First-principles data

formula	symmetry	case	observed	functional	result
Al6Ag5	C2/m	-	-	r²SCAN	magnetization M 0.0 μB per atom
Cs4Ti3S14	C2/c	-	-	Boltzmann transport at a constant relaxation time (r2SCAN's bands fitted to HSE06's, with spin-orbit coupling)	(S²σ)_max for electron doping (CRTA, τ = 10 fs, T = 600 K) 10.4 μW/(cm K²); (S²σ)_max for electron doping along the highest-PF axis (CRTA, τ = 10 fs, T = 600 K) 29.8 μW/(cm K²); (S²σ)_max for hole doping (CRTA, τ = 10 fs, T = 600 K) 10.0 μW/(cm K²); maximum p-type power factor along the best axis at 600 K (τ = 10 fs) 26.3 μW/(cm K²); inertial (conductivity) effective mass at 10²¹ electrons/cm³ and 600 K 3.63 m₀; thermopower at 600 K for electron doping of 10²¹ cm⁻³ within the constant scattering time approximation -76.1 μV/K
ordered ZrSe0.5S2.5	Pm	-	-	r2SCAN+rVV10	volume per atom 22 Å³ per atom
Be2MgAs2(0001) slab	P-3m1	-	-	r²SCAN	surface energy σ 0.5 J/m2
Mn3Ru	Cmcm	-	-	r²SCAN	volume per atom 14 Å³ per atom
Ir2NiTi	Cmmm	-	-	r²SCAN	E_form -0.7 eV per atom
ordered AgTe0.5S1.5(010) slab	Cc	-	-	r2SCAN+rVV10	surface energy σ 0.5 J/m2
SnTbO3Cl	C2/m	-	-	r2SCANh, of the electrons alone, at long wavelengths	n_max − n_min 0.039; optical index n 1.873
Cd11Sr3	Immm	-	-	r²SCAN	rigidity modulus 18 GPa; modulus of elasticity in tension 48 GPa
gamma-Sr2GeSe4	-	wavelength: 589	-	HSE06 with independent particles	α at 589 nm based on the HSE06 electronic structure 0 per μm; electronic contribution to the relative permittivity from HSE06 bands at the independent-particle level 5.38
NaMnC2O6	P-1	-	-	r2SCAN+U	highest magnetic moment on any atom 3.43 μB; magnetisation μ0M 0.00 T; energy of the lowest non-ferromagnetic order relative to the ferromagnetic state -8 meV per magnetic atom
InRbTe2	I4/mcm	-	-	G₀W₀@r2SCAN (with r2SCAN's spin-orbit coupling added)	theoretical ΔEg (direct minus fundamental, SOC-corrected G0W0) 0.53 eV
Bi2MnTi4	I4/mcm	-	-	r2SCAN+rVV10, from the optical spectrum	intraband plasma frequency 1.72 eV
Ni3Te4	C2/m	-	-	r2SCAN, from the Fermi surface	direction-averaged plasma frequency 4.12 eV
HfAgRbSe3	Cmcm	-	-	r²SCAN	magnetization M 0.0 μB per atom
AlHg2CuS4	I-4	temperature: 300	-	Boltzmann equation in PBEsol	directionally averaged lattice thermal conductivity κl at 300 K from the phonon BTE with PBEsol force constants 1.22 W m-1 K-1; phonon thermal conductivity κph in the direction where it is lowest, from the Boltzmann equation with the PBEsol functional at 300 K 1.17 W m-1 K-1; lattice thermal conductivity anisotropy κ_max/κ_min at 300 K (PBEsol, BTE) 1.06; average phonon linewidth-to-frequency ratio at 300 K from the Boltzmann transport equation with PBEsol 3.44 %; coherence fraction κC/κL at 300 K (PBEsol, BTE) 7.55 %
MgB2O4	C2/c	-	-	HSE06	theoretical lowest direct bandgap 9.12 eV
indium titanate	Pnma	temperature: 300	-	Boltzmann equation in the hybrid HSE06	average lattice thermal conductivity at 300 K from the Boltzmann transport equation (HSE06) 4.95 W m-1 K-1; lowest directional lattice thermal conductivity at 300 K from the Boltzmann transport equation with HSE06 4.12 W m-1 K-1; HSE06 Boltzmann-transport lattice thermal conductivity anisotropy (highest/lowest direction) at 300 K 1.39; HSE06 mean relative line width of the phonon modes at 300 K from the Peierls-Boltzmann equation 3.68 %; fractional contribution of the wave-like channel to κph at T = 300 K (BTE, HSE06 force constants) 16.63 %
HfRbSe2(0001) slab	P-3m1	-	-	r2SCAN+rVV10	surface energy σ 0.4 J/m2
In2Ce2Ba4O11(10-1) slab	Pm	-	-	r²SCAN	surface energy σ 0.8 J/m2
AlBiTeO6	P-31c	-	-	r²SCAN	mass per unit volume 6.81 g cm⁻³; E_compound − E_competing phases -12 meV per atom; atomisation energy per atom 4.63 eV per atom
Ta4Sr5O15	P-3m1	-	-	HSE06	magnetization M 0.0 μB per atom
RuAsTe	P2_1/c	-	-	r²SCAN	bulk modulus B 131 GPa
V5GaC2	P63/mmc	-	-	r2SCAN+rVV10	spectral width of the hyperbolic region 0.00 eV; chroma 5; CIELAB lightness 78; colour coordinate a* 1; CIELAB yellow-blue coordinate b* 5; minimum ħω_p over polarizations 1.02 eV
α-silver gallium oxide	-	-	optical gap 2.38 eV (optical onset)	G0W0 with spin-orbit coupling	theoretical band gap Eg 2.1 eV
2H-MoS2	P63/mmc	-	-	HSE06	smallest vertical energy difference, up to 5 eV, between the electron band and the next band near the conduction band edge in HSE06 0.00 eV
Sc3SiSe2	Immm	-	-	r²SCAN	bulk modulus B 84 GPa
Zr5S2	C2/c	-	-	r²SCAN	spectral width of the hyperbolic region 0.00 eV; chroma 2; CIELAB lightness 80; colour coordinate a* 0.00; CIELAB yellow-blue coordinate b* 2; minimum ħω_p over polarizations 1.63 eV
Hf2SnN MAX phase	P63/mmc	-	-	r²SCAN	magnetization M 0.0 μB per atom
KSr2TaO5	I4/mcm	-	-	r²SCAN	mass per unit volume 5.29 g cm⁻³; E_compound − E_competing phases 153 meV per atom; atomisation energy per atom 5.80 eV per atom
zirconium diphosphide	Pnma	-	-	r²SCAN	bulk modulus B 131 GPa
RaCu2O2	I41/amd	-	-	r²SCAN	rigidity modulus 21 GPa; modulus of elasticity in tension 57 GPa